First-principles data

crystal; symmetry; case; theory; remark; V/N [A^3/atom]; expt.
ordered Hf0.5Ti0.5O2; P2/c, No. 13; -; PBEsol; -; 10.4; -
Hf3GeO8; Pmm2, No. 25; under 12 GPa pressure; PBEsol; -; 10.1; -
MgLaLiP2; Pmmm, No. 47; -; PBE; -; 19.3; -
rutile HfO2; -; -; PET-OMAD-S+D3(BJ) (machine-learned potential); -; 12.2; HfO2 (P21/c): volume = 11.53 Å³/atom (diffraction)
face-centered cubic Ba; -; -; PBEsol; -; 58.9; Ba (Im-3m): volume = 62.50 Å³/atom (5 K, diffraction)
SmHfSi; I4/mmm; at 4 GPa; PBE; -; 22.6; -
VHfSi2; R-3m, No. 166; -; PET-OMat-S (machine-learned potential); -; 15.7; -
WZr2HfF12; R-3m, No. 166; -; PET-OMat-S (machine-learned potential); doubtful: it relaxed to a cell whose proportions differ from the given one's by over 8%; 18.8; -
Ga4NPAs2; Aem2, No. 39; -; PET-OMAD-S+D3(BJ) (machine-learned potential); -; 18.1; -
NbTaSc2O8; P2, No. 3; -2.25% strain applied along the [001] axis; SevenNet-0 (machine-learned potential); -; 11.9; -
Ge3P4; P6_3/m, No. 176; -; PBEsol; -; 23.0; -
Cr3PdN; Pm-3m; -; PBE; doubtful; 11.3; -
AgNi2V2O8; P2_1/c, No. 14; -; PBE+U; -; 12.0; -
Zn4Mg3S3Se4; Imm2, No. 44; -; SevenNet-l3i5 (machine-learned potential); -; 23.4; -
B2 CuSc; Pm-3m, No. 221; -; PET-OMAD-S (machine-learned potential); -; 16.5; volume = 17.26 Å³/atom (diffraction)
Sn2SrSb2; P-3m1, No. 164; -; PBE; -; 34.5; -